First-principles data

crystal & space group & case & theory & remark & result & experimental value \\
\hline
CoAl2 & Cmmm & - & SevenNet-0 (machine-learned potential) & doubtful: it relaxed to a cell whose proportions differ from the given one's by over 8% & bulk modulus K 145 GPa & - \\
CsCl-type CuTi & - & initially P4/mmm & DFT (PBEsol) & doubtful: it includes the strain energy of another functional's geometry & formation energy from the elements 0.0 eV atom⁻¹ & CuTi (P4/nmm): formation enthalpy -22.2 kJ/mol (powder, calorimetry) \\
Zr5C2N3 & C2/m, No. 12 & - & LAK & - & DOS near EF (about ±0.2 eV) 0.261 states/eV per atom & - \\
AgTi & Pm-3m, No. 221 & - & DFT (PBEsol) & - & average volume per atom 17 Å³/atom & AgTi (P4/mmm): volume 17.17 Å³/atom (diffraction) \\
NbTaAsP & Imm2, No. 44 & (001)-plane biaxial strain: +2% & DFT (r2SCAN) & - & DOS near EF (about ±0.2 eV) 0.162 states/eV per atom & - \\
W4TaGeSi9 & I4mm, No. 107 & - & PW91 & doubtful: it includes the strain energy of another functional's geometry & formation energy from the elements -0.3 eV atom⁻¹ & - \\
2H-GaAgO2 & - & - & DFT (LDA) & - & lowest optical phonon frequency at Γ (imaginary shown as negative) 34.98 1/cm; average high-frequency dielectric constant 6.254; direction-averaged n(0) 2.501; refractive index difference ne − no -0.209 & - \\
NaKF2 & R-3m, No. 166 & applied [11-20]–[0001] shear of +6.75% & DFT (PBEsol) & - & lowest optical phonon frequency at Γ (imaginary shown as negative) 116.8 1/cm & - \\
SnAg3P7 & P2_1/m, No. 11 & - & DFT (r2SCAN) & - & lattice parameter a 6.377 Å; lattice parameter b 11.13 Å; unit cell dimension c 6.532 Å; density 4.970 g/cm3; average nearest-neighbor distance ⟨dNN⟩ 2.310 Å; lattice angle β of the conventional cell 108.3 ° & a = 6.36, b = 11.071, c = 6.518 Å (diffraction structure determination, on the paper's own axes) \\
4H-ZnS & - & (0001)-plane biaxial strain: +1.2% & HSE06@PBE & - & calculated E_gap 3.1 eV & unstrained ZnS (4H, P63mc): band gap 3.85 eV \\
InSc2YN4 & C2/m, No. 12 & - & DFT (LDA) & - & formation energy from the elements -1.9 eV atom⁻¹ & - \\
Mn3Hg2O8 & C2/m, No. 12 & - & WC & - & formation energy from the elements -1.6 eV atom⁻¹ & - \\
Sn2Au3Ni3 & R-3m, No. 166 & (11-20) in-plane biaxial strain of +1.5%, no out-of-plane cell relaxation & DFT (r2SCAN) & - & DOS near EF (about ±0.2 eV) 0.457 states/eV per atom; total energy per atom referenced to zero strain 5.536 meV per atom; mean in-plane normal stress in the tension-positive convention 3.439 GPa & - \\
Pb3AsPO8 & R3m, No. 160 & under 4 GPa & vdW-DF-C09 & - & average electron effective mass 0.56 m₀ & - \\
VLiF3 & R-3, No. 148 & (0001)-plane biaxial strain: -1% & DFT (PBEsol) & - & out-of-plane strain normal to (0001) 0.804 % & - \\
cubic perovskite HgCsF3 & Pm-3m, No. 221 & (001)-plane biaxial strain: -1% & HSE06+D3(BJ) & - & calculated minimum vertical band gap 4.533 eV & - \\
NiMoSi4 & R-3m, No. 166 & under 2.5 GPa & DFT (PBEsol) & - & average volume per atom 14 Å³/atom & - \\
TaNbC & R3m, No. 160 & - & DFT (PBE) & doubtful: it includes the strain energy of another functional's geometry & formation energy from the elements -0.5 eV atom⁻¹ & - \\
Pb2Zn2As3P & R3m, No. 160 & - & DFT (r2SCAN) & - & formation energy from the elements -0.1 eV atom⁻¹ & - \\
Ag2As2S3Te3 & Cm, No. 8 & - & DFT (PBE) & - & lattice parameter a 10.92 Å; lattice parameter b 8.268 Å; unit cell dimension c 8.480 Å; density 4.569 g/cm3; average nearest-neighbor distance ⟨dNN⟩ 2.478 Å; lattice angle β of the conventional cell 126.7 ° & - \\
NiCuAl2 & P2/m & +1% biaxial strain in the (001) plane & DFT (PBEsol) & - & DOS near EF (about ±0.2 eV) 0.367 states/eV per atom; average Fermi velocity 6.642 10⁵ m/s; total energy per atom referenced to zero strain 2.273 meV per atom; mean in-plane normal stress in the tension-positive convention 2.840 GPa & - \\
SrCaRu2O6 & Imm2 & +1.5% uniaxial strain along [100] & DFT (r2SCAN) & - & net magnetic moment μ 0.4 μB/atom & - \\
LuGe2 & Cmmm & -2% biaxial strain in the (100) plane & DFT (PBEsol) & - & calculated E_gap 0.0 eV & unstrained LuGe2 (ZrSi2 type, Cmcm): band gap 0 eV (a metal, no gap) \\
MoCrPb2O8 & I-4m2, No. 119 & - & DFT (PBE) & doubtful & formation energy from the elements -1.8 eV atom⁻¹ & - \\